First-principles data

We ran PET-OMAD-S (machine-learned potential) on TiIrP [F4̄3m] (remark: without LO-TO splitting) and found that its highest optical phonon frequency at Γ is 289 cm^-1. We ran PET-OMAD-S (machine-learned potential) on Pt₂Cu₅Ni [I4/mmm] (under biaxial strain of +1% in the (100) plane) (remark: without LO-TO splitting) and found that its highest optical phonon frequency at Γ is 254 cm^-1. We ran r2SCAN meta-GGA on ordered Si₀.₈₇₅Sn₀.₁₂₅ [I4̄2m] (remark: without LO-TO splitting) and found that its highest optical phonon frequency at Γ is 506 cm^-1. We ran r2SCAN meta-GGA on rubidium tellurate [I4̄2m] (remark: without LO-TO splitting) and found that its highest optical phonon frequency at Γ is 794 cm^-1. We ran DFT (PBEsol) on MoGeO₂ [R3̄m] (-1% strain applied along the [112̄0] axis) (remark: without LO-TO splitting) and found that its highest optical phonon frequency at Γ is 597 cm^-1. When NaAlSnS₄ [I4̄] is calculated with HSE06 hybrid DFT (remark: without LO-TO splitting), the highest optical phonon frequency at Γ is 459 cm^-1. When VIrCo [P6₃/mmc] (under biaxial strain of +0.75% in the (0001) plane) is calculated with r2SCAN meta-GGA (remark: without LO-TO splitting), the highest optical phonon frequency at Γ is 288 cm^-1. When PtHgF₆ [R3̄] is calculated with PET-OMat-S (machine-learned potential) (remark: without LO-TO splitting), the highest optical phonon frequency at Γ is 559 cm^-1. We ran r2SCAN meta-GGA on TiNb5 [Cmmm] (at 5 GPa) (remark: without LO-TO splitting) and found that its highest optical phonon frequency at Γ is 230 cm^-1. When magnesium boron nitride [P4/mmm] (under 15 GPa) is calculated with DFT (PBEsol) (remark: without LO-TO splitting), the highest optical phonon frequency at Γ is 1823 cm^-1. We ran r2SCAN meta-GGA on BaNi3 [R-3m] (+2% uniaxial strain along [0001], other dimensions held) (remark: without LO-TO splitting) and found that its highest optical phonon frequency at Γ is 263 cm^-1. When CoPt₇ [I4/mmm] is calculated with DFT (PBEsol) (remark: without LO-TO splitting), the highest optical phonon frequency at Γ is 206 cm^-1. When beta-gallium oxide (-1% strain applied along the [010] axis) is calculated with r2SCAN meta-GGA (remark: without LO-TO splitting), the highest optical phonon frequency at Γ is 764 cm^-1. In the lab, unstrained Ga2O3 (beta, monoclinic, C2/m) shows a highest zone-centre phonon of 767.3 cm⁻¹ (293 K, polarized micro-Raman). We ran r2SCAN meta-GGA on zinc-blende CdTe [F-43m] (+2% uniaxial strain along [001]) (remark: without LO-TO splitting) and found that its highest optical phonon frequency at Γ is 137 cm^-1. In the lab, unstrained CdTe (F-43m) shows a highest zone-centre phonon of 141 cm⁻¹ (Raman scattering). When Sr2ZnTe2F2 [P-4m2] is calculated with WC (remark: without LO-TO splitting), the highest optical phonon frequency at Γ is 273 cm^-1. We ran r2SCAN meta-GGA on Y2In [P63/mmc] (remark: without LO-TO splitting) and found that its highest optical phonon frequency at Γ is 168 cm^-1.